At the optB86b-vdW level, Na3AuC4N4 (R3c) shows a calculated smallest direct gap of 4.297 eV. At the HSE06 hybrid DFT level, In4SnO8 (C2/m) shows a calculated smallest direct gap of 2.751 eV. According to r2SCAN meta-GGA, AlIn3N2PAs (P1) (uniaxial strain ε = -2% along [001]) has a calculated smallest direct gap of 0.611 eV. At the r2SCAN+D3(BJ)+SOC level, Ag2CdSiS4 (Pmn21) (+2.4% biaxial strain in the (010) plane, other dimensions held) shows a calculated smallest direct gap of 1.429 eV. Experimentally, unstrained Ag2CdSiS4 (Pmn21) has a band gap of 2.56 eV (powder, diffuse reflectance). At the HSE06+D3(BJ) level, Sc2Si4O11 (P-1) (constrained to the Al2Si4O11 lattice) shows a calculated smallest direct gap of 6.087 eV. At the DFT-LDA level, rhombohedral tungsten disulfide shows a calculated smallest direct gap of 1.859 eV. As measured, it has a smallest direct gap of 2.06 eV (3R, 77 K, A exciton transition energy, exciton binding not added). At the rev-vdW-DF2 level, AuGaSe2 (P1) shows a calculated smallest direct gap of 1.091 eV. According to HSE06 hybrid DFT, KHI2 (I4/mcm) ((001) plane strained biaxially by +3%, remaining dimensions unchanged) has a calculated smallest direct gap of 4.579 eV, an energy relative to the unstrained cell of 4.965 meV/atom and a mean in-plane stress, positive in tension of 0.730 GPa.